First-principles data

Nb4ZnSi (P4/mcc, #124) | HSE12 | calculated band gap 0.00 eV
(110)-oriented Pd4Au3 surface (Immm, #71), film 11.4 angstroms in thickness | HSE06 | calculated band gap 0.00 eV
(101)-oriented Cu2ZnI4 surface (I-42m, #121), film 5.3 angstroms in thickness | HSE06 | calculated band gap 3.73 eV [expt.: Cu2ZnI4 (I-42m): band gap 3.1 eV (film, optical absorption)]
InAl3Te2S2 (Cm) | HSE06+D3 | calculated band gap 0.60 eV
GeSe (R-3m), sheet, 1 layer | r²SCAN+rVV10 | calculated band gap 2.62 eV [expt.: GeSe (Pnma): band gap 1.26 eV (nanostructure, 4 layers, diffuse reflectance)]
(10-10)-oriented Zr3Ni4Si2 surface (P-62m, #189), film 16.3 angstroms in thickness | HSE06 | calculated band gap 0.00 eV
VRh5, thin film exposing the (010) face, ≈11-Å-thick layer | optB88-vdW | calculated band gap 0.00 eV
(010)-oriented IrRhAl4 surface (C2/m, #12), film 5.4 angstroms in thickness | HSE06 | calculated band gap 0.00 eV
(100)-oriented YPt3As surface (I4mm, #107), film 8.0 angstroms in thickness | MS-B86bl | calculated band gap 0.00 eV
Mg2CdN2 (I4/mmm), (110) surface, 6.6 Å film | HSE03 | calculated band gap 1.21 eV
(101)-oriented BeCu2I4 surface (I-42m, #121), film 5.3 angstroms in thickness | HISS+SOC | calculated band gap 4.51 eV
β-silver molybdate | DD-RSH-CAM | calculated band gap 4.72 eV [expt.: optical gap 3.38 eV (the highest of five samples, the lowest being 3.30 eV, at an unstated temperature, by diffuse reflectance, on a powder)]
(100)-oriented Ag4In5 surface (C2/m, #12), film 15.0 angstroms in thickness | HSE06 | calculated band gap 0.00 eV
LaTaN2O (P21/m, #11) | HSE06 | calculated band gap 3.38 eV [expt.: LaTaN2O (phase not stated): optical gap 2.0 eV (powder, diffuse reflectance onset)]
gallium phosphide (GaP) (P42/mnm, #136) | HSE12 | calculated band gap 2.13 eV [expt.: GaP (phase not stated): band gap 2.26 eV (indirect, approximate)]
ScZrBi, thin film exposing the (001) face, thickness ≈ 8 Å, indices referred to the ordered cell, Lu substituted for the outermost Sc | LDA | calculated band gap 0.00 eV
TlLaIn2Cl6 (R3, #146) | r2SCAN (remark: doubtful: it relaxed to a cell whose proportions differ from the given one's by over 8%) | calculated band gap 3.57 eV
ordered CaAs0.25P1.75 (Cm, #8) | PBEsol | calculated band gap 0.00 eV
ordered In0.5Al0.5As0.5Sb0.5 (Pmn21, #31) | HSE06 | calculated band gap 1.07 eV
YAgS2, (001) film, about 12 Å thick (on the ordered crystal's own axes), with Te for the outermost S | HISS | calculated band gap 2.77 eV
(001)-oriented BaAuGa2 surface (Cmcm, #63), film 14.4 angstroms in thickness | WC | calculated band gap 0.00 eV
WRuNi2 (P4/mmm, #123) | HSEsol | calculated band gap 0.00 eV
Sc5Co4Sn (P4/mmm, #123) | HSE06 | calculated band gap 0.00 eV
Y2Ag2Sn (P4/mbm, #127) | HSE06 | calculated band gap 0.00 eV
Mg2La2Bi2O (I4/mmm, #139) | PBEsol | calculated band gap 0.00 eV
(010)-oriented ordered In0.5Ga0.5P surface (Cm, #8), film 10.0 angstroms in thickness | HISS | calculated band gap 1.93 eV [expt.: bulk In0.5Ga0.5P (alloy, F-43m): band gap 1.85 eV (direct)]
Hf2ZrNbN4 (P-6m2), (11-20) surface, 7.7 Å film | HSE06 | calculated band gap 0.00 eV
InSbS (Pm) | vdW-DF-C09 | calculated band gap 0.83 eV
(100)-oriented RuNiCuAl2 surface (I4mm, #107), film 4.4 angstroms in thickness | HSE06 | calculated band gap 0.00 eV
ordered Mg0.5Zn0.5Se (Pmc21, #26) | PBEsol | calculated band gap 1.81 eV
MgAg2SnTeSe3 (Cm, #8) | HSE12s | calculated band gap 0.97 eV
zirconium ditelluride (ZrTe2) (R-3m, #166), atomically thin sheet, 1 ML | rVV10 | calculated band gap 0.00 eV